First-principles data

NbC (niobium carbide) [P6̄m2] was studied in PBE+rVV10L, where its volume per atom equals 11.6 Å³/atom. When NbC (Fm-3m) is measured, the volume is 11.16 Å³/atom (diffraction).

SiO₂ [P1] (-1.2% biaxial strain in the (001) plane) was studied in GGA-PBEsol (remark: doubtful), where its harmonic mean of the directional hole effective masses equals 5.001 m₀.

FeCO₃ [R3̄c] (on the lattice of CoCO3) was studied in GGA-PBE, where its calculated bandgap equals 0.00 eV.

Within DFT-LDA, CuZnO₂ (copper zinc oxide) [R3̄m] (at 12 GPa) is found to have a volume per atom of 8.8 Å³/atom.

Within GLLB-SC, InScO₃ (indium scandium oxide) [P3m1] (remark: doubtful) is found to have a harmonic mean of the directional hole effective masses of 1.625 m₀.

CaMn2As2 [P-3m1] (-2% biaxial strain in the (0001) plane) was studied in GGA-PBE, where its magnetization M equals 0.00 μB per atom.

Within optB88-vdW, SnSi₂Ge₃ [C222] (remark: doubtful: the gap is so narrow that the bands may be inverted) is found to have an average electron effective mass of 0.14 m₀.

Within GGA-PBEsol, Sc2GaAlO6 [R3] (remark: doubtful) is found to have a harmonic mean of the directional hole effective masses of 1.062 m₀.